We ran r2SCAN with independent particles and r2SCANh's gap on K$_{2}$Sb$_{4}$O$_{11}$ in #12 (gap: own, wavelength: 589, thickness: 500) and found that its polarization-dependent absorption edge shift is 0.41 eV, its α(589 nm) is 0.00 per μm, its photovoltaic efficiency limit for an absorber thickness of 500 nm is 0.0 %, its independent-particle electronic dielectric constant is 3.03 and its Abbe number is 37.1. We ran r2SCAN+rVV10 with independent particles and HSE06's gap on InAlSb2 in P-4m2 and found that its polarization-dependent absorption edge shift is 0.18 eV, its independent-particle electronic dielectric constant is 11.47, its photovoltaic efficiency limit for an absorber thickness of 500 nm is 29.6 % and its α(589 nm) is 7.70 per μm. We ran r2SCAN with independent particles and HSE06's gap on lanthanum copper oxytelluride in #129 and found that its polarization-dependent absorption edge shift is 0.78 eV, its independent-particle electronic dielectric constant is 7.51, its photovoltaic efficiency limit for an absorber thickness of 500 nm is 13.9 % and its α(589 nm) is 0.00 per μm. When cupric arsenate in #2 is calculated with r2SCAN+U with independent particles and r2SCAN+U's gap, the polarization-dependent absorption edge shift is 0.18 eV, the independent-particle electronic dielectric constant is 4.15 and the α(589 nm) is 0.00 per μm. We ran r2SCAN+U with independent particles and r2SCAN+U's gap on CaMoO3 in Pnma and found that its polarization-dependent absorption edge shift is 0.13 eV, its independent-particle electronic dielectric constant is 6.12, its α(589 nm) is 20.45 per μm and its photovoltaic efficiency limit for an absorber thickness of 100 nm is 13.7 %. We ran r2SCAN+U with independent particles and r2SCAN+U's gap on gamma-Fe2SiO4 in Fd-3m and found that its polarization-dependent absorption edge shift is 0.44 eV, its independent-particle electronic dielectric constant is 3.88, its α(589 nm) is 0.00 per μm and its photovoltaic efficiency limit for an absorber thickness of 30 nm is 1.56 %. Measurements on Fe2SiO4 (Pnma) find an electronic permittivity of 3.35 (along a, 295 K, oscillator fit to polarized infrared reflectance). When Li$_{2}$Mg$_{3}$Si$_{2}$ in #105 (gap: own, wavelength: 589, thickness: 500) is calculated with r2SCAN with independent particles and r2SCANh's gap, the polarization-dependent absorption edge shift is 0.27 eV, the α(589 nm) is 4.13 per μm, the photovoltaic efficiency limit for an absorber thickness of 500 nm is 9.2 % and the independent-particle electronic dielectric constant is 13.60. We ran r2SCAN+rVV10 with independent particles and HSE06's gap on InSbSe in #6 and found that its polarization-dependent absorption edge shift is 0.58 eV, its independent-particle electronic dielectric constant is 8.52, its photovoltaic efficiency limit for an absorber thickness of 500 nm is 18.8 % and its α(589 nm) is 2.07 per μm.